According to HSE, MnP-type ZrTe (remark: doubtful: it includes the strain energy of another functional's geometry) has an enthalpy of formation of -1.04 eV/atom.
At the v2-sregTM level, Co2FeMnGe2 (Pmc2_1, No. 26) (1 + 1 superlattice) shows a magnetic moment of 1.14 μB per atom.
According to r²SCANh, Al2Ga2PAs3 (Pmm2, No. 25) has a calculated band gap Eg of 2.06 eV.
According to MS1, a two-dimensional crystal of SiS2 has an ionisation energy of 6.71 eV.
At the r²SCAN level, Sc2LiNaS4 (P3m1, No. 156) (2 + 2 superlattice) shows an energy at which optical absorption first reaches 10 per micrometre of 2.885 eV, an optical reflectivity at a wavelength of 589 nm of 22.37 %, an index of refraction at 589 nm of 2.795, an imaginary refractive index (589 nm) of 0.000, an index of refraction at 193 nm of 1.795 and an imaginary refractive index (193 nm) of 1.668.
At the HSEsol level, MoP (P6_3/mmc, No. 194) shows a calculated band gap Eg of 0.00 eV. Experiment gives MoP (P-6m2) a band gap of 0 eV (a metal, no gap).
At the rev-vdW-DF2 level, delta′-NbN shows an electronic DOS in a window of about ±0.4 eV centered on the Fermi energy of 0.216 states/eV per atom.
According to GGA-PBEsol, ZrSc3 (P2_1/m, No. 11) has an enthalpy of formation of -0.01 eV/atom.
According to GGA-PBEsol, MoVHf8 (P2/m, No. 10) (1 + 1 superlattice) has an enthalpy of formation of 0.08 eV/atom.
At the HSE level, NbPd (P4/nmm) shows an electronic DOS in a window of about ±0.4 eV centered on the Fermi energy of 0.602 states/eV per atom.
At the HSE level, Ti2RuIr (Fm-3m) shows a calculated band gap Eg of 0.00 eV.
According to r²SCAN, Ni3PtCo2 (P3m1, No. 156) has an electronic DOS in a window of about ±0.4 eV centered on the Fermi energy of 1.065 states/eV per atom, a spin polarization ratio near the Fermi energy of -73.70 % and a highest spin moment of any atom of 2.083 μB.
According to r²SCAN, Zn4AuCuPt2La2 (P2_1/m, No. 11) (2 + 2 superlattice) has a calculated band gap Eg of 0.00 eV.
According to HSE, SnTe2 (P63mc) has an electronic DOS in a window of about ±0.4 eV centered on the Fermi energy of 0.351 states/eV per atom.
At the SevenNet-l3i5 (machine-learned potential) level, SnCo2Cu (P4/mmm, No. 123) shows an enthalpy of formation of 0.06 eV/atom.
At the HSE level, orthorhombic Cu2GeSe3 (Imm2) (remark: doubtful: it includes the strain energy of another functional's geometry) shows an enthalpy of formation of -0.35 eV/atom. Experimentally, Cu2GeSe3 (Imm2) has a formation enthalpy of -173.9 kJ/mol (298 K, EMF).